DFT results

Task: estimate the LDA result for LaGdO2Se (P3m1) (on the lattice of LaGdO2S).
Answer: net magnetization 1.40 μ_B/atom

Q: What does PBE+D3(BJ) give for W3MoS4Se4 (P3m1) (-1% biaxial strain in the (0001) plane)?
A: The hole effective mass (harmonic mean over directions) is 0.818 m_0, the E$_{strain}$ is 3.344 meV atom⁻¹ and the direction-averaged in-plane stress σ$_{ip}$ (positive for tension) is -2.743 GPa.

Task: estimate the WC result for Mg$_{3}$Zn$_{5}$O$_{8}$ (No. 6) (+1% biaxial strain in the (001) plane).
Answer: volume per atom 12.4 Å^3/atom

Task: estimate the PBEsol result for CsRbGe2Cl6 (P4/mmm).
Answer: density 3.393 g cm⁻³, mean nearest-neighbour distance 2.810 Å, length of lattice vector a 5.205 Å, c 10.41 Å and average distance from the Ge site to its 6 nearest neighbors 2.603 Å

Q: What does r2SCAN give for Sr$_{2}$NbSnO$_{6}$ (No. 123)?
A: The volume per atom is 13.4 Å^3/atom.

Q: What does PBEsol give for SnSiO$_{4}$ (No. 216) (remark: without LO-TO splitting)?
A: The top zone-centre optical mode is 1080 1/cm.

Q: What does PET-OMAD-S (machine-learned potential) give for GaAlP$_{2}$ (No. 115)?
A: The single-crystal elastic constant C44 is 56.50 GPa, the Poisson's ratio (Voigt–Reuss–Hill average) is 0.271, the empirical-model Hv is 6.574 GPa, the isotropic aggregate V$_{P}$ is 6.537 km s⁻¹, the transverse sound velocity v$_{t}$ of the polycrystalline aggregate is 3.663 km s⁻¹ and the θ$_{D}$ from elastic constants is 445.0 K.

Q: What does PBE give for WHfO$_{4}$ (No. 65) (+1.2% biaxial strain in the (001) plane)?
A: The volume per atom is 12.3 Å^3/atom.

Q: What does PBEsol give for In3GaAl2N6 (Cm) (-1.2% biaxial strain in the (001) plane)?
A: The conduction-band effective mass is 0.14 m_0.

Q: What does PBEsol give for Zn4S3Se (P3m1) (at 1.5 GPa)?
A: The lowest zone-center optical phonon frequency (negative if imaginary) is 46.26 1/cm.

Q: What does PBE give for BiSn (No. 225) (+1% uniaxial strain along [110])?
A: The E$_{strain}$ is 0.185 meV atom⁻¹ and the uniaxial normal stress (compression negative) is 0.201 GPa.

Task: estimate the GFN1-xTB (tight binding) result for SiGe (Cm) (+1.6% biaxial strain in the (001) plane).
Answer: E$_{strain}$ 5.576 meV atom⁻¹ and direction-averaged in-plane stress σ$_{ip}$ (positive for tension) 2.340 GPa

Q: What does PBE give for CdZn$_{3}$S$_{4}$ (No. 156) (+1.5% biaxial strain in the (10-10) plane, other dimensions held)?
A: The calculated minimum direct band gap is 1.385 eV.
In experiments on Cd0.25Zn0.75S (alloy, P63mc), the band gap is 3.2 eV (film, optical absorption).

Q: What does r2SCAN give for an isolated sheet of WMoSe$_{4}$?
A: The ionization potential is 5.40 eV.

Q: What does PBE give for Cu$_{3}$Se$_{2}$ (No. 35) (-3.6% biaxial strain in the (001) plane) (remark: doubtful: it relaxed to a cell whose proportions differ from the given one's by over 8%)?
A: The density of states within about 0.2 eV of the Fermi energy is 0.781 states/eV per atom, the E$_{strain}$ is 9.865 meV atom⁻¹ and the direction-averaged in-plane stress σ$_{ip}$ (positive for tension) is -2.420 GPa.

Q: What does PBEsol give for CaCu3Sn4O12 (Im-3) (on the lattice of CaCu3Ru4O12)?
A: The maximum spin magnetic moment on a single atom is 0.580 Bohr magnetons.

Q: What does rigid-ion Morse (force field) give for Sr$_{2}$TiSnO$_{6}$ (No. 87) (+1% uniaxial strain along [110]) (remark: doubtful)?
A: The E$_{strain}$ is 0.768 meV atom⁻¹ and the uniaxial normal stress (compression negative) is 1.904 GPa.

Q: What does PBEsol give for MgPbO$_{2}$ (No. 129)?
A: The calculated minimum direct band gap is 1.773 eV.

Q: What does HSE06@PBE give for a sheet of Tl3Ga3S2Se4?
A: The conduction band minimum below the vacuum level is 4.33 eV.

Q: What does PBE give for KNa2PS4 (I-42m)?
A: The hole effective mass (harmonic mean over directions) is 1.748 m_0, the arithmetic mean of the Voigt and Reuss shear moduli is 9.44 GPa, the VRH Young's modulus is 24.87 GPa, the single-crystal elastic constant C11 is 48.32 GPa and the single-crystal elastic constant C12 is 13.51 GPa.

Task: estimate the PBE result for MgCdSe$_{2}$ (No. 156) (+1.5% biaxial strain in the (11-20) plane).
Answer: length of lattice vector a 4.348 Å, c 7.106 Å, density 4.269 g cm⁻³, mean nearest-neighbour distance 2.633 Å, shortest Cd–neighbor distance in the first coordination shell 2.673 Å and maximum first-shell bond length around cadmium 2.695 Å

Q: What does PBE give for RuCuAl2 (P4/mmm)?
A: The calculated bandgap is 0.00 eV.

Task: estimate the r2SCAN result for InGaTe$_{3}$ (No. 194).
Answer: formation energy -0.18 eV per atom

Q: What does PBEsol give for Pd$_{3}$Cd$_{3}$Bi$_{2}$ (No. 6)?
A: The volume per atom is 20.2 Å^3/atom.

Task: estimate the PBE+D3(BJ) result for Hf$_{3}$ZrS$_{4}$Se$_{4}$ (No. 156) (+1.6% biaxial strain in the (0001) plane).
Answer: volume per atom 23.5 Å^3/atom

Q: What does HSE06 give for CuAu-ordered GaAlN$_{2}$ (No. 115)?
A: The calculated minimum direct band gap is 4.183 eV.

Q: What does MACE-MPA-0+D3(BJ) (machine-learned potential) give for In$_{2}$Ga$_{2}$AlSb$_{5}$ (No. 160) (+0.75% biaxial strain in the (0001) plane)?
A: The lowest zone-center optical phonon frequency (negative if imaginary) is 27.56 1/cm.

Task: estimate the rev-vdW-DF2 result for Zr$_{2}$Ge$_{2}$PCl (No. 99) (remark: doubtful).
Answer: density of states within about 0.2 eV of the Fermi energy 0.198 states/eV per atom

Task: estimate the LDA result for InGaAlN$_{3}$ (No. 156) (-1.5% biaxial strain in the (0001) plane).
Answer: hole effective mass (harmonic mean over directions) 0.395 m_0

Q: What does PBE give for Ba$_{2}$ZrNbO$_{6}$ (No. 123)?
A: The density of states within about 0.2 eV of the Fermi energy is 0.234 states/eV per atom.

Q: What does PBEsol give for H$_{2}$TeO$_{3}$ (No. 1) (at 10 GPa)?
A: The calculated minimum direct band gap is 3.438 eV.

Q: What does PBEsol give for Mg$_{4}$ZnO$_{5}$ (No. 12)?
A: The conduction-band effective mass is 0.31 m_0.